First-principles data

HSEsol gives SrAg2Sn2 (space group P4/nmm) a volume of 24.7 A^3/atom. In the lab, SrAg2Sn2 (I4/mmm) shows a volume of 25.58 Å³/atom (diffraction). PET-OMat-S (machine-learned potential) predicts that V4FeS4 (space group I4/m) has a volume of 14.0 A^3/atom. LDA predicts that TiN (space group P-6m2) has a volume of 9.3 A^3/atom. In experiments on TiN (Fm-3m), the volume is 9.49 Å³/atom (diffraction). r2SCAN predicts that Ge₃SeTe₂ (space group Pmmn) (+2.4% axial strain in the [100] direction) has a volume of 26.4 A^3/atom.